{"compound": "Cu3NbS3Se", "space_group": "R3m, No. 160", "system": "neutral V_Nb defect, supercell size: 32 atoms", "method": "DFT-LDA", "net spin moment of the cell [μB]": 0.984, "largest spin moment on one atom [μB]": 0.157}
{"compound": "rhombohedral LaAlO3", "experiment": "band gap 5.6 eV (single crystal, optical measurement)", "method": "LC-ωPBE", "calculated widest gap near the Fermi level [eV]": 10.77, "calculated gap between filled and empty levels [eV]": 10.77}
{"compound": "Ga6N5P", "space_group": "R3, No. 146", "method": "TASK", "calculated band gap [eV]": 2.20}
{"compound": "cubic Hf3N4", "space_group": "I-43d, No. 220", "system": "Li_Hf defect, site fraction 1/12", "method": "HSE06 hybrid DFT", "remark": "doubtful", "net spin moment of the cell [μB]": 0.250, "largest spin moment on one atom [μB]": 0.033}
{"compound": "Cu2GeSeTe2", "space_group": "Imm2", "system": "(100) surface, 8.5 Å film", "method": "SCAN+rVV10", "remark": "doubtful", "work function [eV]": 5.06}
{"compound": "RuCuO4", "space_group": "Pnc2, No. 30", "system": "neutral Cu_Ru defect, 24-atom simulation cell, with respect to the elemental phases", "method": "AM05", "remark": "doubtful: it includes the strain energy of another functional's geometry", "formation energy [eV]": 3.59}
{"compound": "Ag4PtCu3", "space_group": "C2/m, No. 12", "method": "PET-OMat-S (machine-learned potential)", "shear modulus (Hill average) [GPa]": 35.57, "Young's modulus (Hill average) [GPa]": 97.16, "highest zone-centre vibration of the computed cell [cm⁻¹]": 226.8, "energy of mixing from Pt5Cu3 and Ag5Cu3 in the R-3m structure [meV/atom]": -2.698, "Poisson's ratio (Hill average)": 0.366, "longitudinal speed of sound in a polycrystal [km/s]": 3.901}
{"compound": "BaSr5N3H3", "space_group": "P31m, No. 157", "method": "TM", "remark": "doubtful: it includes the strain energy of another functional's geometry", "energy of mixing from Ba2NH and Sr2NH in the P-3m1 structure [meV/atom]": 1.105}
{"compound": "Sc2Ge2Te5", "space_group": "R3m, No. 160", "system": "neutral V_Ge defect (site 2 of 2), 36-atom simulation cell, with respect to the elemental phases", "method": "SevenNet-l3i5 (machine-learned potential)", "remark": "doubtful: it includes the strain energy of another functional's geometry", "formation energy [eV]": 0.05}
{"compound": "CaMgGa2Al(100)", "space_group": "I-4m2, No. 119", "system": "10.6 Å slab", "method": "HSE06 hybrid DFT", "calculated band gap [eV]": 0.00}
{"compound": "MgAl2Se4", "space_group": "I-4, No. 82", "system": "neutral Al_i defect, supercell size: 35 atoms", "method": "DFT (PBEsol)", "net spin moment of the cell [μB]": 0.931, "largest spin moment on one atom [μB]": 0.175}
{"compound": "Ca3PdIn3Ge2(10-10)", "space_group": "P-62m, No. 189", "system": "6.3 Å slab", "method": "DFT (PBEsol)", "density of states within about 0.2 eV of the Fermi level [states/eV per atom]": 0.905}